DFT-LDA gives Th2Y5Ce2NaN10 (P3m1) (compare: mixture) a volume in the local-density approximation of 14.96 Å³/atom, an E_form calculated within the LDA of -1.756 eV per atom and a LDA max. site moment of 0.07 μ_B.
DFT-LDA predicts that Al4AgO7 (C2/m) (compare: mixture) has a volume in the local-density approximation of 10.10 Å³/atom and an E_form calculated within the LDA of -2.819 eV per atom.
DFT-LDA predicts that NbPS (Immm) (compare: mixture) has a volume in the local-density approximation of 15.52 Å³/atom and an E_form calculated within the LDA of -0.986 eV per atom. As measured, it has a volume of 16.08 Å³/atom (diffraction).
DFT-LDA predicts that CuAl31As31I (R3m) (compare: mixture) has a volume in the local-density approximation of 22.41 Å³/atom and an E_form calculated within the LDA of -0.440 eV per atom.